Crystal; Space group; Case; Functional; Remark; Result; observed
In₃Sc₄Te; Cmmm, no. 65; -; PBEsol; -; atomic volume 24.1 A^3/atom; -
Al₅Cr₂V₂; Immm, no. 71; -; PBEsol; -; computed VBM–CBM gap 0.00 eV; -
BiSbO₂Se; Cmmm, no. 65; -; GW (G0W0@HSE06); -; computed direct band gap 1.675 eV; -
ordered InBr₀.₈I₀.₂; C2/m, no. 12; -; HSE06; doubtful: it includes the strain energy of another functional's geometry; formation energy -0.70 eV/atom; -
Ba₄AsBr₅; Immm, no. 71; -; SOGGA; -; "shear modulus (VRH average) 11.20 GPa; modulus of elasticity (Hill average) 28.90 GPa; Poisson's ratio ν_H in the Hill approximation 0.290; polycrystalline P-wave velocity 2.925 km s⁻¹; transverse elastic wave velocity in the polycrystal 1.592 km s⁻¹"; -
Pb2ScBiO6; R-3; -; mBJ; -; average electron effective mass 0.56 mₑ; -
Ga₇PAs₂Sb₄; R3m, no. 160; -; PET-OMAD-S (machine-learned potential); -; "elastic stiffness constant C44 26.58 GPa; Poisson's ratio ν_H in the Hill approximation 0.271; H_V (empirical estimate) 4.458 GPa; polycrystalline P-wave velocity 4.185 km s⁻¹; transverse elastic wave velocity in the polycrystal 2.346 km s⁻¹; θ_D from elastic constants 263.9 K"; -
K3TaSeTe3; R3m; -1% uniaxial strain along [0001]; PBEsol; -; "harmonic average of the effective mass of holes over crystal directions 0.645 mₑ; energy relative to the unstrained structure 0.254 meV atom⁻¹; uniaxial tensile stress (negative in compression) -0.218 GPa"; -
Zn₃Au₈; C2/m, no. 12; -; PBEsol; without LO-TO splitting; highest phonon wavenumber at q = 0 (without LO–TO splitting) 158 cm⁻¹; -
AgNCO; P2₁/m, no. 11; under 4.5 GPa pressure; GLLB-SC; -; computed direct band gap 4.848 eV; -
V3Cr5; P4/mmm; +1% biaxial strain in the (110) plane; rMS-RPBEl; -; average DOS within approximately ±0.2 eV of the Fermi level 0.619 states/eV per atom; -
Ti5MoCo4; P4/mmm; +1.5% biaxial strain in the (001) plane; OFR2; -; average DOS within approximately ±0.2 eV of the Fermi level 1.015 states/eV per atom; -
ScP; Pm3̄m, no. 221; -; HSE06; -; average DOS within approximately ±0.2 eV of the Fermi level 0.288 states/eV per atom; -
Ti3HfSSe7; Cm; -; MACE-MPA-0 (machine-learned potential); doubtful: it includes the strain energy of another functional's geometry; formation energy -1.20 eV/atom; -
VO₂; Pbcn, no. 60; -; PBEsol; -; atomic volume 9.5 A^3/atom; VO2 (P21/c): volume = 9.84 Å³/atom (diffraction)
NiVSrAs₂; I4̄m2, no. 119; -; rMS-RPBEl; doubtful: it includes the strain energy of another functional's geometry; formation energy -0.71 eV/atom; -
CaSb₂O₄; I4/mmm, no. 139; -; SevenNet-0 (machine-learned potential); -; formation energy -1.70 eV/atom; -
BeSe2; Pnnm; at 6 GPa; GFN1-xTB (tight binding); -; atomic volume 16.1 A^3/atom; -
ordered Cs₀.₂₅Rb₀.₂₅K₀.₅Cl; P2/m, no. 10; -; HSE06+BSE; -; optical transition energy (median) 8.805 eV; -
Co₂FeIr₁₂; I4/m, no. 87; -; PET-OMat-S (machine-learned potential); -; "shear modulus (VRH average) 186.7 GPa; modulus of elasticity (Hill average) 452.1 GPa; elastic stiffness constant C11 476.8 GPa; elastic stiffness constant C12 143.5 GPa; elastic stiffness constant C13 167.9 GPa; elastic stiffness constant C33 431.1 GPa"; -
ZrBaO₃; Pm3̄m, no. 221; in the unit cell of BaNpO₃; PBEsol+U; -; computed direct band gap 3.115 eV; unstrained ZrBaO3 (cubic perovskite, Pm-3m): smallest direct gap = 5.3 eV (Gamma-Gamma)
ZrTe5; Cmcm; -1% biaxial strain in the (001) plane; rev-vdW-DF2; -; "energy relative to the unstrained structure 1.272 meV atom⁻¹; average in-plane stress (tensile positive) -0.570 GPa"; -
Si₂H₂Cl₄; P2₁/c, no. 14; ε_[001] = +1.5%, uniaxial; MS-PBEl; doubtful; harmonic average of the effective mass of holes over crystal directions 7.734 mₑ; -
AlHgAg₂Sc₄; R3̄m, no. 166; -; PBEsol; -; bulk elastic modulus 89 GPa; -